Simulation summary

When Mo9PtCoCu (space group P4mm) is calculated with DFT (LDA), the net magnetic moment μ is 0.02 Bohr magnetons per atom.
We ran r²SCAN+rVV10 on MgSn5O6 (space group Cm) and found that its electron effective mass m* is 0.30 m0.
When CsAgCl2 (space group P-3m1) is calculated with PET-OMat-S (machine-learned potential), the V/N is 30.8 Å3/atom. As measured, CsAgCl2 (Cmcm) has a volume of 29.84 Å³/atom (diffraction).
We ran DFT-PBE on Sb2RuFeO6 (space group C2/m) (at 20 GPa) and found that its maximum distance from Fe to its first-shell neighbors is 1.919 angstrom and its volume change is -14.33 %.